Calculated properties

[PBEsol] lanthanum iron aluminum oxide La₂FeAlO₆ (space group I4/m, tetragonal), +1.5% (001) biaxial strain (remark: not the ground state; doubtful: two programs disagree under PBEsol): largest spin moment on one atom = 3.858 μB, energy relative to the unstrained cell = 4.653 meV/atom
[LDA] β-titanium tribromide, at 2 gigapascals: largest spin moment on one atom = 0.000 μB
[HSE06] erbium thallium selenide ErTlSe₂ (space group R3̄m, rhombohedral): largest spin moment on one atom = 3.002 μB
[r2SCAN+rVV10] sodium molybdenum thallium fluoride NaMoTl₂F₆ (space group Fm3̄m, cubic): largest spin moment on one atom = 1.954 μB
[HSE06] CoHgC₄N₄Se₃S (space group P1, triclinic), same cell size and shape as CdHgC₄N₄Se₃S: largest spin moment on one atom = 2.669 μB
[r²SCAN] L12 Pt₃Ni: largest spin moment on one atom = 1.032 μB
[r²SCAN] LiNiBr4 (space group I-4): largest spin moment on one atom = 1.704 μB
[HSE06] titanium manganese tin oxide TiMnSn₂O₈ (space group Immm, orthorhombic): largest spin moment on one atom = 2.986 μB
[r2SCAN50] AuCrS2 (space group R-3m), +1% biaxial strain in the (10-10) plane: largest spin moment on one atom = 3.038 μB, energy relative to the unstrained cell = 3.016 meV/atom, mean in-plane stress, positive in tension = 2.464 GPa
[HSE03] chromium gold selenide CrAuSe₄ (space group P2/m, monoclinic): largest spin moment on one atom = 3.131 μB
[LDA] K₃MgCuBiO₆ (space group C2, monoclinic) (remark: doubtful: the run may have ended in a false, metastable or unconverged electronic or spin state): largest spin moment on one atom = 0.000 μB
[r²SCAN] Li₂CrOF₅ (space group Cm, monoclinic): largest spin moment on one atom = 0.970 μB
[r²SCAN] gadolinium gallium oxide GdGa₃O₆ (space group R3, rhombohedral), ε_[0001] = +1.2%, uniaxial: largest spin moment on one atom = 6.899 μB, energy relative to the unstrained cell = 1.039 meV/atom, uniaxial stress, positive in tension = 2.570 GPa
[WC] ZnMnF6 (space group R-3): largest spin moment on one atom = 2.657 μB
[r²SCAN] francium molybdenum copper iodide Fr₂MoCuI₆ (space group Fm3̄m, cubic), at 1.5 gigapascals (remark: not the ground state): largest spin moment on one atom = 2.555 μB
[HSE06] titanium aluminum oxide TiAlO₃ (space group R3̄, rhombohedral), +1% (0001) biaxial strain (remark: doubtful: the cells may be in different spin or electronic states, so their differences needn't come from the stated change): largest spin moment on one atom = 0.861 μB
[PBEsol] Ba2HoSbO6 (space group Fm-3m), -1.5% biaxial strain in the (001) plane (remark: not the ground state): largest spin moment on one atom = 3.854 μB, mean in-plane stress, positive in tension = -5.538 GPa
[MVS] manganese hafnium fluoride MnHfF₆ (space group R3̄, rhombohedral), same cell size and shape as MnTiF₆: largest spin moment on one atom = 4.642 μB
[LDA] cuprous chromite (space group Cmcm, orthorhombic), ε_[100] = +3%, uniaxial: largest spin moment on one atom = 2.872 μB [lab value: unstrained CuCrO2 (R-3m): ordered moment = 2.8 μB (single crystal, for Cr, 5 K, neutron diffraction)]
[r²SCAN] FeAuF6 (space group R-3), +1.6% biaxial strain in the (10-10) plane: largest spin moment on one atom = 3.986 μB, energy relative to the unstrained cell = 1.348 meV/atom, mean in-plane stress, positive in tension = 0.994 GPa
[r²SCAN] magnesium vanadium sulfide MgV₂S₄ (space group C2/m, monoclinic), same cell size and shape as MgV₂Se₄: largest spin moment on one atom = 1.858 μB
[LAK] rhombohedral BiFeO3 (space group R3c), -2% biaxial strain in the (0001) plane: largest spin moment on one atom = 4.011 μB [lab value: BiFeO3 (R3c): ordered moment = 3.9 μB (for Fe, give or take 0.2, including the spin that spreads onto neighbouring oxygen, at 5 K, by inelastic neutron scattering, on a single crystal)]
[PBEsol+SOC] EuAgTeF (space group P4/nmm, tetragonal), same cell size and shape as EuAgSeF: largest spin moment on one atom = 6.578 μB, largest orbital moment on one atom, in size = 0.100 μB
[r²SCAN] manganese beryllium zinc oxide MnBeZn₂O₄ (space group I4̄2m, tetragonal), same cell size and shape as MgBeZn₂O₄: largest spin moment on one atom = 4.141 μB
[HSE06] nickel zirconium fluoride NiZrF₆ (space group Fm3̄m, cubic), -0.75% (001) biaxial strain: largest spin moment on one atom = 1.817 μB, energy relative to the unstrained cell = 1.340 meV/atom, mean in-plane stress, positive in tension = -1.820 GPa
[PBEsol] silver manganese gallium selenide AgMn₂GaSe₄ (space group I4̄2m, tetragonal), same cell size and shape as AgCd₂GaSe₄: largest spin moment on one atom = 4.367 μB
[HSE06] lead rhodium fluoride PbRhF₆ (space group R3̄, rhombohedral): largest spin moment on one atom = 0.779 μB
[HISS] CaCrOTe (space group Pmn21) (remark: doubtful: it relaxed to a cell whose proportions differ from the given one's by over 8%): largest spin moment on one atom = 3.098 μB
[LDA+U] EuAgSF (space group P4/nmm, tetragonal): largest spin moment on one atom = 6.740 μB
[HSE06] iridium chromium gallium oxide Ir₂CrGaO₈ (space group Immm, orthorhombic) (remark: doubtful): largest spin moment on one atom = 2.715 μB
[LDA+U] monoclinic double perovskite Sr₂CrSbO₆ (space group C2/m, monoclinic): largest spin moment on one atom = 2.779 μB [lab value: Sr2CrSbO6 (P-1): ordered moment = 2.368 μB (for Cr, 2 K, neutron powder diffraction)]
[rVV10] vanadium lead iodide VPb₂I₆ (space group C2/m, monoclinic), same cell size and shape as VSn₂I₆: largest spin moment on one atom = 2.757 μB